AlSnO(BO3) (Pnma): theory against experiment

### Band gap
| source | value | notes |
|---|---|---|
| DFT-r2SCAN | 3.13 eV | calculated |
| DFT-HSE06 | 3.66 eV | calculated |
| r2SCAN+rVV10 | 2.87 eV | calculated |
| evGW0 | 4.62 eV | calculated |
| experiment | 3.73 eV | powder, UV/Vis diffuse reflectance |